Calculated properties

At the HSE06 level, AlSb3S2Se4 (space group Cm) shows a lowest optical phonon frequency at Γ (imaginary shown as negative) of -62.70 cm-1.

At the MACE-MPA-0+D3(BJ) (machine-learned potential) level, BiSb₃Si₂O₁₀ (space group P1) shows a Hill-averaged shear modulus GH of 41.91 GPa, an aggregate Young's modulus Y (VRH) of 105.0 GPa, a maximum zone-centre phonon frequency ω_max of the modelled cell of 1007 cm-1, an excess enthalpy over a mechanical mixture of Cmc21 Bi₂SiO₅ and Cmc21 Sb₂SiO₅ of -1.113 meV atom⁻¹, a ν_VRH of 0.253 and a polycrystalline longitudinal elastic wave velocity vl of 4.622 km/s.

According to r2SCAN, FeCu₂Pt (space group P4/mmm) has an electronic density of states near the Fermi level (within about 0.4 eV) of 0.564 states/eV per atom, a spin polarization around the Fermi energy of -64.15 %, a maximum zone-centre phonon frequency ω_max of the modelled cell of 258.4 cm-1 and a highest spin moment of any atom of 3.254 Bohr magnetons.

At the evGW0@r²SCAN level, ZnCd₃SeTe₃ (space group Pmm2) shows a calculated Eg of 1.65 eV.

At the SevenNet-l3i5 (machine-learned potential) level, MnIr₂ (space group Cmmm) (+2.4% [010] uniaxial strain) (remark: without LO-TO splitting) shows a top zone-centre optical mode of 266 cm-1.

According to r2SCAN, AlB2-type scandium diboride (remark: without LO-TO splitting) has a top zone-centre optical mode of 756 cm-1.

According to r2SCAN, HfZr₃Ag₂ (space group P4mm) has a density ρ of 8.766 g/cm3, an average distance from each atom to its closest neighbor of 3.012 angstrom, a unit-cell edge length a of 3.246 angstrom, a unit-cell parameter c of 12.01 angstrom and a ⟨d⟩ from the Ag site to its 8 NNs of 3.019 angstrom.

According to r2SCAN, LiC₂O₂ (space group C2/m) (+2% (010) biaxial strain) has a ΔE vs. the undeformed cell of 2.813 meV atom⁻¹ and a mean biaxial stress (tension positive) of 1.986 GPa.

According to rVV10, molybdic anhydride-II (+4.5% (001) biaxial strain) has a mean atomic volume of 13.3 A^3/atom. Experimentally, unstrained MoO3 (Pnma) has a volume of 12.68 Å³/atom (diffraction).

According to PBEsol, CrB-type YGe has a density ρ of 6.096 g/cm3, an average distance from each atom to its closest neighbor of 2.794 angstrom, a unit-cell edge length a of 4.247 angstrom, a b-axis length of 10.61 angstrom, a unit-cell parameter c of 3.905 angstrom and a ⟨d⟩ from the Ge site to its 2 NNs of 2.649 angstrom. As measured, it has a = 4.262, b = 10.694, c = 3.941 Å (powder, diffraction, on the paper's own axes).

According to r2SCAN, TaMoInC (space group P-3m1) has a density ρ of 11.11 g/cm3, an average distance from each atom to its closest neighbor of 2.350 angstrom, a unit-cell edge length a of 3.141 angstrom, a unit-cell parameter c of 14.12 angstrom and a ⟨d⟩ from the Mo site to its 3 NNs of 2.125 angstrom.

At the PBEsol level, AlB₃P₄ (space group Cm) shows a calculated Eg of 0.30 eV.

At the HSE06 level, CsTl₂I₃ (space group P3̄m1) shows a calculated Eg of 3.41 eV.

At the GFN1-xTB (tight binding) level, Ga3BP4 (space group P-4m2) shows a bulk elastic modulus of 84 GPa.

According to PET-OMAD-S+D3(BJ) (machine-learned potential), Mg₂AgAlS₄ (space group I4̄2m) has an elastic constant C44 of 25.24 GPa, a ν_VRH of 0.371, a polycrystalline longitudinal elastic wave velocity vl of 5.479 km/s, an aggregate shear-wave velocity VS of 2.479 km/s and a Debye characteristic temperature from elastic data of 301.9 K.

At the PET-MAD-S 1.6 (machine-learned potential) level, Ti4MoPd3 (space group P4/mmm) shows a Hill-averaged shear modulus GH of 33.98 GPa, an aggregate Young's modulus Y (VRH) of 94.77 GPa, an elastic constant C11 of 172.9 GPa, an elastic constant C12 of 154.2 GPa, an elastic constant C13 of 125.3 GPa and an elastic constant C33 of 192.9 GPa.

At the BEEF-vdW level, Na₂AuBi (space group Cmcm) shows a mean atomic volume of 28.1 A^3/atom.

According to PET-OMAD-S (machine-learned potential), Cu₂STe (space group R3m) has a Hill-averaged shear modulus GH of 8.02 GPa, an aggregate Young's modulus Y (VRH) of 23.23 GPa, an elastic constant C11 of 88.39 GPa, an elastic constant C12 of 71.51 GPa, an elastic constant C13 of 65.77 GPa and an elastic constant C33 of 95.41 GPa.

At the PET-OMat-S+D3(BJ) (machine-learned potential) level, Al₂BAs₂Sb (space group Imm2) (remark: without LO-TO splitting) shows a top zone-centre optical mode of 590 cm-1.

According to PBEsol, BaPd₂Ag₄ (space group I4/mmm) has an elastic constant C33 of 168.3 GPa, an elastic constant C44 of 29.10 GPa and a ν_VRH of 0.360.

According to optB88-vdW, TaNb₃As₄P₄ (space group P1) (remark: doubtful: it includes the strain energy of another functional's geometry) has an excess enthalpy over a mechanical mixture of C2/m NbAsP and C2/m TaAsP of -0.474 meV atom⁻¹.

According to PBEsol+DMFT, NbSe₂ (niobium(IV) selenide) (space group P6₃/mmc) (fixed CuSe₂ cell) has a largest local d moment surviving at long times in the paramagnet of 0.605 Bohr magnetons, a maximum instantaneous local moment of a d shell of 1.847 Bohr magnetons and a quasiparticle mass enhancement factor m*/mb of 1.435.

According to MACE-MPA-0 (machine-learned potential), Bi₂GeTe₄ (space group C2/m) has an E_form of -0.19 eV per atom. When Bi2GeTe4 (R-3m) is measured, the formation enthalpy is -149.8 kJ/mol (powder, 298 K, EMF of concentration cells).

At the MN15-L level, Nb₂CuCS₂ (space group P3m1) (pressurized to 2.5 GPa) shows a calculated Eg of 0.00 eV.

At the r²SCAN+SOC level, Pt₅InAl₄ (space group P4/mmm) shows an E_form of -0.86 eV per atom.

At the HSE06 level, Sn₄C₅ (space group I4/m) (remark: without LO-TO splitting) shows a top zone-centre optical mode of 546 cm-1.

According to PBEsol, FePd₂Cu (space group Fmmm) has an electronic density of states near the Fermi level (within about 0.4 eV) of 0.580 states/eV per atom, a spin polarization around the Fermi energy of -50.38 % and a highest spin moment of any atom of 3.203 Bohr magnetons.

At the HSE06 level, MgHfSiO₅ (space group Cc) (pressurized to 8 GPa) shows a calculated Eg of 6.30 eV.

At the GFN1-xTB (tight binding) level, Sn₃Ge₂ (space group Imm2) shows a Debye characteristic temperature from elastic data of 195.9 K.

According to LDA, Y₃AgAl₃Si₂ (space group P6̄2m) has an E_form of -0.68 eV per atom.

According to PBEsol, CaGaH₅ (space group F4̄3m) (remark: without LO-TO splitting) has a top zone-centre optical mode of 1828 cm-1.

At the rev-vdW-DF2 level, ScClI₂ (space group C2/m) shows an E_form of -1.87 eV per atom.